First-principles data

formula  space group  method  average volume per atom [Å3/atom]  experiment
orthorhombic Ba2ZnGeSi2  Fmmm  r²SCAN  26.3  -
orthorhombic K2CuAs  Cmcm  r2SCAN+rVV10  27.1  -
triclinic Cu5V2O10  P-1  r2SCAN+U  11.6  Cu5V2O10 (P21/c): volume = 11.50 Å³/atom (diffraction)
orthorhombic Au2GeSeS2  Cmc21  r2SCAN+rVV10  23.6  -
Mg3WN4  Pmn21  r²SCAN  12.8  -
monoclinic sodium hexahydroaluminate  P21/c  r2SCAN+rVV10  10.9  volume = 11.48 Å³/atom (diffraction)
hexagonal BaAgAs  P63/mmc  r²SCAN  27.8  volume = 27.32 Å³/atom (diffraction)
hexagonal Zr3Al3C5  P63/mmc  r²SCAN  12.2  -
orthorhombic Mn5GeSi2  Amm2  r²SCAN  13.1  -
hexagonal Cu2Ga  P63/mmc  r²SCAN  12.6  -
tetragonal calcium nickel nitride  P42/mmc  r²SCAN  14.6  volume = 14.98 Å³/atom (diffraction)
hexagonal ZrFe6Sn6  P6/mmm  r²SCAN  17.1  -
rhombohedral HfTi3C4  R-3m  r²SCAN  10.7  -
Ba2MnTiO6  R-3m  r2SCAN+U  13.0  -
orthorhombic K2NaAlAs2  Ibam  r2SCAN+rVV10  26.6  -
rhombohedral HgZnTeS  R3m  r2SCAN+rVV10  26.7  -